DFT results

| formula | space group | case | method | remark | calculated band gap [eV] | measured |
|---|---|---|---|---|---|---|
| Sc2SeTe2 | R3m, rhombohedral | -2.4% (0001) biaxial strain | HSE06 | - | 0.71 | - |
| C2N2S2Zn | C2/m, monoclinic | at a pressure of 0.5 GPa | HSE06+D3 | - | 2.60 | - |
| Ca3MgN2Sb2Zn2 | Pm, monoclinic | - | HSE06 | - | 0.51 | - |
| AgHSeZn | R-3m, rhombohedral | - | M11-L | - | 1.96 | - |
| CaIrPb2 | Cmcm, orthorhombic | +2% (001) biaxial strain | HSEsol | - | 0.00 | - |
| Ag3Cu4 | I4/mmm, tetragonal | -1% (001) biaxial strain | r2SCAN | - | 0.00 | - |
| ordered CaHf0.5Ti0.5O3 | I4/m, tetragonal | - | PBE0 | - | 5.35 | - |
| Ta2O5 | C2/m | -2.25% biaxial strain in the (010) plane, other dimensions held | DD-RSH-CAM | - | 6.28 | unstrained Ta2O5 (phase not stated): band gap 4.0 eV (approximate) |
| C12H16Cl2AuN4O8 | P-1, triclinic | - | LDA | - | 0.00 | - |
| Al2Ni | Fm-3m, cubic | - | HSEsol | - | 0.00 | - |
| AsB2P | R3m, rhombohedral | -2.4% (10-10) biaxial strain | WC | - | 0.69 | - |
| AlP2Ti5Zr | Amm2, orthorhombic | using the ZrTi5AlAs2 cell parameters | r2SCAN-L | - | 0.00 | - |
| Ag2CaLi2P2 | R-3m, rhombohedral | -2.4% (10-10) biaxial strain | PBEsol | - | 0.00 | - |
| Ag2ZnSiSSe3 | Cm | -2.4% biaxial strain in the (001) plane | GW (G0W0 from r2SCAN) | - | 2.00 | - |
| CdMg7S6Se2 | P3m1 | - | HSE06 | - | 3.40 | - |
| ordered GaSe0.5S0.5 | Cm, monoclinic | ε_[100] = -3%, uniaxial | DSH | doubtful: the step to a band edge, which was taken from another method's bands, may not hold here | 2.27 | - |
| AgPdTi8Zn2 | I4/mmm, tetragonal | ε_[001] = +0.5%, uniaxial | HISS | - | 0.00 | - |
| Hg2Mg5Se7 | R3m, rhombohedral | - | HSE06 | - | 1.49 | - |
| Hg5MgSeTe5 | P3m1, trigonal | ε_[1-100] = -1.5%, uniaxial | PBEsol | - | 0.00 | - |
| B2Hf3N | P-3m1, trigonal | - | PBEsol+D3(BJ)-ATM | - | 0.00 | - |
| CuPd2Ta | P4/mmm, tetragonal | using the TaAu2Cu cell parameters | mBEEF | - | 0.00 | - |
| Mg4Sb2N | I4/mmm | - | LAK | - | 0.00 | - |
| Ba2LaO6Sb | Fm-3m, cubic | using the Ba2TbSbO6 cell parameters | HSE06 | - | 6.05 | - |
| C8NbSi2Ti4W | Pm, monoclinic | - | HSEsol | - | 0.00 | - |
| hexagonal La2O3 | P-3m1, trigonal | ε_[11-20] = -1%, uniaxial | PBE0@PBE | - | 6.44 | unstrained La2O3 (P-3m1): band gap 5.5 eV |
| C30H18 | P21/c | at 6 GPa | PBE0-1/3 | - | 3.92 | - |
| Ge4SnSTe4 | R-3m | at 0.5 GPa | PBEsol | - | 0.00 | - |
| alpha-BeO | - | ε_[1-100] = -3.6%, uniaxial | HSE12s | - | 10.13 | unstrained BeO (wurtzite, P63mc): band gap 10.6 eV |
| kesterite Cu2Se4SnZn | I-4, tetragonal | +2.25% (110) biaxial strain | HSE06 | - | 0.63 | unstrained Cu2Se4SnZn (I-4): band gap 1.05 eV (single crystal, electrolyte electroreflectance) |
| ordered Sc0.25In0.25Al0.5N | P3m1, trigonal | - | GW (G0W0 from PBEsol) | - | 2.79 | - |
| Co3RuTiW | R3m, rhombohedral | - | mBEEF | - | 0.00 | - |
| orthorhombic AlKO2 | - | +0.8% (001) biaxial strain | DD-r2SCANH | - | 8.14 | - |